{"formula": "AlB2-type ZrB2", "case": "(11-20)-plane biaxial strain: -2.4%, cell clamped out of plane", "xc": "DFT (r2SCAN)", "electronic density of states near the Fermi level (within about 0.2 eV) [states/eV per atom]": 0.095, "polarization-averaged intraband plasma energy [eV]": 4.656, "orientationally averaged ρλ figure of merit [10⁻¹⁶ Ω m²]": 22.45, "strain energy Es [meV atom⁻¹]": 24.69, "mean in-plane stress (negative in compression) [GPa]": -16.99}
{"formula": "AlNb2Ti", "sg": "P4/mmm", "xc": "DFT (PBEsol)", "remark": "without LO-TO splitting", "ω_max(Γ) [1/cm]": 307}
{"formula": "Si2CSn", "sg": "Fmm2", "xc": "rev-vdW-DF2", "remark": "without LO-TO splitting", "ω_max(Γ) [1/cm]": 671}
{"formula": "B2PSb", "sg": "R3m", "case": "+3% uniaxial strain along [0001]", "xc": "DFT (PBEsol)", "K0 [GPa]": 116}
{"formula": "GaInN2", "sg": "P-4m2", "experiment": "In0.5Ga0.5N (alloy, wurtzite, P63mc): band gap 1.75 eV (film, 295 K, optical absorption)", "xc": "rSCAN", "calculated Eg [eV]": 0.7}
{"formula": "half-Heusler NiScSb", "sg": "F-43m", "case": "+0.5% (111) biaxial strain", "xc": "AM05", "calculated smallest valence-to-conduction band gap at the same k-point [eV]": 1.314}
{"formula": "hexagonal WC", "sg": "P-6m2", "experiment": "volume 10.32 Å³/atom (diffraction)", "xc": "DFT (r2SCAN)", "cell volume per atom [Å³/atom]": 10}
{"formula": "chalcopyrite GaLiTe2", "experiment": "a = 6.338, c = 11.701 Å (chalcopyrite, 300 K, powder XRD)", "xc": "DFT (PBEsol)", "unit-cell parameter a [Å]": 6.319, "unit-cell edge length c [Å]": 11.76, "theoretical density [g cm⁻³]": 4.693, "avg. NN distance rNN [Å]": 2.649, "average distance from Ga to its 4 nearest neighbors [Å]": 2.623}